First-principles data

## rhombohedral barium titanium oxide
SevenNet-0 (machine-learned potential) results
V/N: 13.5 Å^3/atom
experiment: volume 12.85 Å³/atom (diffraction)

## ordered Sn1.5Si1.5P4 (P-6, No. 174), P = 0.5 GPa
PET-OMat-S (machine-learned potential) results
V/N: 25.3 Å^3/atom

## Pd5PtFeMn (Pmmm, No. 47)
PBE results
V/N: 14.9 Å^3/atom

## calcite-type nitrate of soda, (0001) plane strained biaxially by -1%
PET-MAD-S 1.6 (machine-learned potential) results
V/N: 12.1 Å^3/atom
experiment: unstrained NaNO3 (R-3c): volume 12.48 Å³/atom (293 K, diffraction)

## ZrGe2SiO8 (Cmmm, No. 65), (001) plane strained biaxially by -1.6%
PBEsol results
V/N: 9.6 Å^3/atom

## ordered Ge0.25Si0.75O2 (P2/m, No. 10), (001) plane strained biaxially by +2%
PET-OMat-S (machine-learned potential) results
V/N: 8.6 Å^3/atom

## Mn2SiTeO7 (Cm)
PET-OMat-S (machine-learned potential) results
V/N: 12.7 Å^3/atom

## cubic PbTiO3 (Pm-3m)
r²SCAN results
V/N: 12.2 Å^3/atom
experiment: PbTiO3 (P4mm): volume 12.62 Å³/atom (298 K, diffraction)

## Pt2Si3 (P63/mmc), +1.6% biaxial strain in the (0001) plane
PBE results
V/N: 16.6 Å^3/atom

## α-nickel monosulfide (P63/mmc, No. 194)
LDA results
V/N: 12.4 Å^3/atom
experiment: volume 13.71 Å³/atom (300 K, diffraction)

## AlInNSb (Cm, No. 8)
PET-MAD-S 1.6 (machine-learned potential) results
V/N: 20.1 Å^3/atom

## Ni3Pd2Co (Amm2, No. 38), (001) plane strained biaxially by -2.4%
PBE results
V/N: 12.3 Å^3/atom

## NbVO4 (I-4m2, No. 119)
PBEsol results
V/N: 12.0 Å^3/atom

## SnReS2Te2 (Imm2, No. 44)
r²SCAN results
V/N: 28.0 Å^3/atom

## ordered In0.5Ga0.5P0.75As0.25 (R3m, No. 160), uniaxially strained by +3% along [0001]
r²SCAN results
V/N: 24.0 Å^3/atom

## WSnO5 (I4mm, No. 107), P = 10 GPa
r²SCAN results
V/N: 17.0 Å^3/atom

## thorium digermanide (I41/amd, No. 141), (001) plane strained biaxially by -0.75%
r²SCAN results
V/N: 22.8 Å^3/atom

## rock-salt cadmium(II) oxide
r2SCAN+D3(BJ) results
V/N: 13.0 Å^3/atom
experiment: volume 12.94 Å³/atom (diffraction)

## TiZr2Hf3N6 (Cm, No. 8), uniaxially strained by +0.5% along [100]
MACE-MPA-0 (machine-learned potential) results
V/N: 11.6 Å^3/atom

## Al4NPAs2 (R3m, No. 160)
PET-MAD-S 1.6 (machine-learned potential) results
V/N: 18.9 Å^3/atom

## Ca2SnPBr3 (P4/mmm)
PET-OMat-S (machine-learned potential) results
V/N: 30.0 Å^3/atom

## ScBr2 (Fm-3m)
PBEsol results
V/N: 24.7 Å^3/atom

## Bi2Te (P4/nmm, No. 129)
LDA results
V/N: 30.4 Å^3/atom

## SnSi3C4 (P3m1), +3% biaxial strain in the (0001) plane
PET-OMAD-S (machine-learned potential) results
V/N: 12.3 Å^3/atom

## zinc-blende indium(III) phosphide
LAK results
V/N: 26.7 Å^3/atom
experiment: volume 25.03 Å³/atom (diffraction)

## AlN (F-43m)
LDA results
V/N: 10.2 Å^3/atom
experiment: AlN (P63mc): volume 10.43 Å³/atom (diffraction)

## Cd2SSe (Cm)
r²SCAN results
V/N: 27.2 Å^3/atom

## B2NSb (Cm)
PBE results
V/N: 12.8 Å^3/atom

## GeSi3 (P2/m), -2.4% biaxial strain in the (100) plane
LDA results
V/N: 19.7 Å^3/atom

## TiWNbC2 (R3m)
PBEsol results
V/N: 11.9 Å^3/atom

## CuPt-ordered InP0.5As0.5 (R3m, No. 160), (0001) plane strained biaxially by -2%
GFN1-xTB (tight binding) results
V/N: 26.6 Å^3/atom

## ordered Cd2Bi3I0.5Cl0.5 (C2, No. 5)
r²SCAN results
V/N: 36.0 Å^3/atom